We ran revPBE on BaLa2In2Se7 (Pbam, #55) and found that its calculated bandgap energy is 0.9 eV. We ran AM05 on rock-salt gadolinium arsenide and found that its magnetic moment is 3.5 μB/atom. Measurements on YRh2 (Fd-3m) find a volume of 17.49 Å³/atom (diffraction). When cubic Laves phase YRh2 is calculated with revPBE, the mean atomic volume is 18 Å^3/atom. Experimentally, Li2Se (Fm-3m) has a = 6.017 Å (antifluorite). We ran MS2 on antifluorite Li2Se (Fm-3m) and found that its unit-cell edge length a is 5.945 Å.